Computed values

With DFT-HSE06, we obtain for Ag1 Ga1 O7 V2 (space group P2_1/c) a computed energy gap of 4.26 eV.
Calculations on vaterite-type LuBO3 (space group C2/c) with r2SCAN0 yield a computed energy gap of 8.50 eV.
Calculations on Ag2 Be1 S2 Se2 Si1 (space group Pc) with DFT-HSE06 yield a computed energy gap of 3.01 eV.
Calculations on Hg8P2Se7 (space group P2221) with DFT-r2SCAN yield a computed energy gap of 0.11 eV.
Calculations on Bi2 O6 W1 (space group C2/m) with DD-RSH-CAM with spin-orbit coupling yield a computed energy gap of 3.64 eV.
With DFT-HSE06, we obtain for Cd1 Cu1 Mo3 Na3 O12 (space group Ia-3) a computed energy gap of 2.37 eV.
Calculations on F1 Mg1 O4 Si1 Y1 (space group C2/c) with DFT-HSE06 yield a computed energy gap of 7.12 eV.
Calculations on Ga2 Te3 (space group P4_2/mnm) with DFT-HSE06 yield a computed energy gap of 0.73 eV. In the lab, Ga2 Te3 (sphalerite type, F-43m) shows a band gap of 1.1 eV.
Calculations on O5 Tc1 Y2 (space group I4/m) with DFT-r2SCAN yield a computed energy gap of 0.97 eV.
Calculations on Hg1 O24 Sn7 Sr8 (space group P-1) with r2SCANh yield a computed energy gap of 1.47 eV.
With DFT-HSE06, we obtain for Ag1 K1 Li2 O7 P2 (space group C2/c) a computed energy gap of 5.04 eV.
With G0W0 with spin-orbit coupling, we obtain for yellow-phase RbSnI3 (space group Pnma) a computed energy gap of 1.68 eV.
Calculations on Al3 Ga1 Sb4 (space group P-43m) with DFT-HSE06 yield a computed energy gap of 1.12 eV.
Calculations on Ag1 Ba32 F16 O48 Y15 (space group Cm) with DFT-HSE06 yield a computed energy gap of 3.64 eV.
Calculations on O1 Se3 Te1 (space group P1) with DFT-HSE06 yield a computed energy gap of 1.87 eV.
With DFT-HSE06, we obtain for Ti8Ge15WO48 (space group P1) a computed energy gap of 1.63 eV.
Calculations on Al2 Ge2 Hf1 (space group P-3m1) with DFT-r2SCAN yield a computed energy gap of 0.00 eV.
Calculations on Cs1 K1 O3 Zn2 (space group Cm) with DFT-HSE06 yield a computed energy gap of 3.14 eV.
With DFT-HSE06, we obtain for Ca4 Sb1 Te4 Y1 (space group I4/m) a computed energy gap of 1.34 eV.
Calculations on Ba1 Cr1 O4 (space group I4_1/a) with DFT-r2SCAN yield a computed energy gap of 2.94 eV. Experimentally, Ba1 Cr1 O4 (Pnma) has a band gap of 2.63 eV.
With DFT-HSE06, we obtain for Cu1 Nb1 O3 (space group R-3) a computed energy gap of 2.41 eV. As measured, Cu1 Nb1 O3 (C2/m) has a band gap of 1.89 eV (powder, diffuse reflectance).
With DFT-HSE06, we obtain for In3Ga3Al2As8 (space group I-43m) a computed energy gap of 1.35 eV.
With DFT-HSE06, we obtain for Bi2 Mg1 O4 (space group R-3m) a computed energy gap of 2.07 eV.
With DFT-HSE06, we obtain for PmCuO2 (space group R-3m) (remark: 4f levels left out) a computed energy gap of 3.77 eV.
Calculations on As4 Be2 Ge1 Si1 (space group Pc) with DFT-HSE06 yield a computed energy gap of 1.06 eV.
Calculations on Rh15Ir(BO3)16 (space group R-3) with B3LYP yield a computed energy gap of 2.90 eV.
With DFT-HSE06, we obtain for Al1 Br3 La3 (space group I4_132) a computed energy gap of 0.00 eV.
With DFT-r2SCAN, we obtain for Cu2 La1 O2 Se2 Y1 (space group P4mm) a computed energy gap of 1.72 eV.
Calculations on Ga3 N4 Sc1 (space group Cmc2_1) with DFT-HSE06 yield a computed energy gap of 3.62 eV.
Calculations on Li3Cd20VSe24 (space group R3) with DFT-HSE06 yield a computed energy gap of 1.29 eV.
With DFT-r2SCAN, we obtain for Na4NiGe4O6 (space group F-43m) a computed energy gap of 0.26 eV.
Calculations on WMoO6 (space group Pnma) with DFT-HSE06 yield a computed energy gap of 2.66 eV.